First-principles data

SevenNet-l3i5 (machine-learned potential) run on TiIr3O8 in C2/m, +3.6% uniaxial deformation along [010] finished: cell volume per atom = 11.1 Å^3/atom
PBE+U run on Cs2RbCoF6 in P-1 finished: cell volume per atom = 20.3 Å^3/atom
revPBE run on Zr2N2S in Immm finished: cell volume per atom = 17.5 Å^3/atom [experiment: Zr2N2S (P-3m1): volume = 14.43 Å³/atom (diffraction)]
WC run on β-brass (CuZn) in Pm-3m finished: cell volume per atom = 12.4 Å^3/atom [experiment: volume = 12.77 Å³/atom (diffraction)]
PET-OMAD-S (machine-learned potential) run on anti-CdI2-type dititanium oxide, biaxial ε_∥ = -1.5%, (0001) plane finished: cell volume per atom = 11.7 Å^3/atom
PBEsol run on Sc2In3AlN6 in Pmm2, 4 GPa finished: cell volume per atom = 11.3 Å^3/atom
PBE run on hexagonal close-packed elemental silver finished: cell volume per atom = 18.2 Å^3/atom [experiment: volume = 17.81 Å³/atom (diffraction)]
PBE run on Ta3Pt3Ge2Si in P-6 finished: cell volume per atom = 16.0 Å^3/atom